First-principles data

compound, space group, functional, theoretical band gap [eV], measured
CuNi4O5, C2/m, r2SCAN, 1.00, -
ZnLiKO₂, #119, HSE06, 3.79, -
Al₂MgS₄, #82, HSE06, 4.41, "Al2MgS4 (Pnma): band gap 4.14 eV (single crystal, 300 K, optical energy gap)"
ZrSrSe₂S, #62, HSE06, 1.14, -
Au₃Cs₃SbP, #160, HSE06, 1.86, -
Fe₂Co₂Sr₅O₁₁, #71, r2SCAN+U, 1.32, -
NaZnP, Pnma, evGW0, 1.88, -
AlYTeO₆, #149, HSE06, 5.67, -
InPt₂K₂, #12, r2SCAN, 0.00, -
CdMgLi₂Sb₂, #115, HSE06, 1.59, -
BiNaO₃, #227, HSE06, 1.32, BiNaO3 (R-3): band gap 2.6 eV
BiAcBa₂O₆, #225, DD-r2SCANH with spin-orbit coupling, 4.20, -